Q: What does DFT (PBEsol) give for CsMgZnBO3Br2 [R3]?
A: The average volume per atom is 25 Å³/atom.

In the lab, unstrained SnNb2O6 (C2/c) shows a volume of 12.87 Å³/atom (diffraction).
Q: What does DFT (r2SCAN) give for foordite (SnNb2O6) (-4.5% (001) biaxial strain)?
A: The average volume per atom is 12 Å³/atom.

Task: estimate the DFT (LDA) result for Sc2YAl2N5 [R3m].
Answer: average volume per atom 10 Å³/atom

Q: What does BEEF-vdW give for VRe2 [I4/mmm]?
A: The average volume per atom is 14 Å³/atom.

Q: What does hybrid DFT (HSE06) give for ordered CsK0.5Rb0.5S [P-4m2]?
A: The average volume per atom is 41 Å³/atom.

Task: estimate the MACE-MPA-0 (machine-learned potential) result for Ba2OsBiO6 [R-3] (-0.75% uniaxial strain along [1-100]) (remark: not the ground state; doubtful: the cells may differ in a second way, such as a distortion that only some of them made, so their differences needn't come from the stated change).
Answer: average volume per atom 16 Å³/atom

Task: estimate the SevenNet-l3i5 (machine-learned potential) result for YSc2GaO [P4/mmm].
Answer: average volume per atom 19 Å³/atom

Task: estimate the MS1 result for Ti2SiC [P4/mmm] (uniaxial strain ∥ [100]: +0.5%).
Answer: average volume per atom 13 Å³/atom

Q: What does DFT (PBEsol) give for MgAuO2 [C2/m]?
A: The average volume per atom is 12 Å³/atom.

Task: estimate the DFT (r2SCAN) result for InB3Sb2As2 [Amm2].
Answer: average volume per atom 19 Å³/atom

Q: What does Stillinger-Weber (force field) give for CdZn3Hg2S5Se [Cm]?
A: The average volume per atom is 23 Å³/atom.

Q: What does PET-MAD-S 1.6 (machine-learned potential) give for ordered Rb1.25K0.75S [Pm]?
A: The average volume per atom is 33 Å³/atom.

Q: What does HISS+SOC give for LaYCN2O2 [P3m1] (15 GPa)?
A: The average volume per atom is 14 Å³/atom.

Task: estimate the DFT (PBEsol) result for MgRhPdZn [F-43m].
Answer: average volume per atom 14 Å³/atom

Task: estimate the MACE-MPA-0 (machine-learned potential) result for ScIn2AlO6 [C2/m].
Answer: average volume per atom 11 Å³/atom

Measurements on unstrained YNbO4 (C2/c) find a volume of 12.36 Å³/atom (diffraction).
Q: What does DFT (PBEsol) give for tetragonal YNbO4 (uniaxial strain ∥ [001]: -0.75%)?
A: The average volume per atom is 12 Å³/atom.